First-principles data

| Formula | Space group | System | Theory | Remark | Result | expt. |
|---|---|---|---|---|---|---|
| Ni6In2C | Fm-3m | - | PET-OMat-S (machine-learned potential) | without LO-TO splitting | highest-frequency Γ mode without LO–TO splitting 596 cm⁻¹ | - |
| A15 Zr3Au | Pm-3n | - | DFT (PBEsol) | - | atomic volume 20.2 Å³ per atom | volume 20.64 Å³/atom (diffraction) |
| L12 Ni3Ge | - | Pb substitutional on Ge (PbGe), on 1 of 8 sublattice sites | DFT (r2SCAN) | - | a-axis lattice constant 3.564 angstrom; avg. dopant–NN distance (12 neighbors) 2.608 angstrom; change in average atomic volume 2.679 % | - |
| Zr3Al2 | P42/mnm | Hf substituting for Zr (site 2 of 3), 1 in 24 | DFT (PBEsol) | - | electronic density of states near the Fermi level (within about 0.4 eV) 1.026 states/eV per atom | - |
| tetragonal YGe2TaO8 | I-4 | neutral Ta-on-Ge antisite defect (TaGe) (site 1 of 2), 24-atom supercell, elemental reference states | hybrid DFT (HSE06) | doubtful: it includes the strain energy of another functional's geometry | formation energy E_f -2.18 eV | - |
| tetragonal YCu4 (001) | I4/mmm | thickness t = 4.4 Å | HISS | doubtful: it includes the strain energy of another functional's geometry | surface energy 1.17 J m-2 | - |
| ZrTiAs2Te2 | Imm2 | - | hybrid DFT (HSE06) | - | electronic density of states near the Fermi level (within about 0.2 eV) 0.075 states/eV per atom | - |
| MoAl | Fd-3m | (001) surface, 4.6 Å film | DFT (PBEsol) | - | electronic density of states near the Fermi level (within about 0.2 eV) 1.011 states/eV per atom | - |
| tetragonal Nb3Se2 | I4/mmm | freestanding sheet, 3-layer slab | DFT-LDA | - | work function 4.17 eV | - |
| monoclinic AgZn4 (001) | C2/m | thickness t = 11.0 Å | r2SCAN+SOC | doubtful: it includes the strain energy of another functional's geometry | surface energy 0.93 J m-2 | - |
| CrMo2WPt4Pd4 | Pmm2 | - | DFT (r2SCAN) | - | calculated band gap 0.00 eV | - |
| vacancy-ordered double perovskite Rb2PdBr6 (110) | - | thickness t = 14.6 Å | DFT (r2SCAN) | - | surface energy 0.13 J m-2 | - |
| orthorhombic NiAsS (100) | Pca21 | thickness t = 5.6 Å | hybrid DFT (HSE06) | doubtful: it includes the strain energy of another functional's geometry | surface energy 0.37 J m-2 | - |
| trigonal Ta4Nb4CN3 | P3m1 | W substitutional on Ta (WTa) (site 2 of 4), on 1 of 16 sublattice sites | hybrid DFT (HSE06) | - | electronic density of states near the Fermi level (within about 0.4 eV) 0.321 states/eV per atom | - |
| wolframite-type NiMoO4 | P2/c | Se substitutional on Mo (SeMo), on 1 of 4 sublattice sites | DFT (PBEsol) | not the ground state | total spin moment m_s of the cell 8 μ_B; max. atomic spin moment m_s 1.500 μ_B | - |
| cubic ordered Hf0.5Zr0.5Al2 | F-43m | neutral vacancy on the Zr sublattice (VZr), supercell size: 24 atoms | DFT (r2SCAN) | - | electronic density of states near the Fermi level (within about 0.4 eV) 0.375 states/eV per atom | - |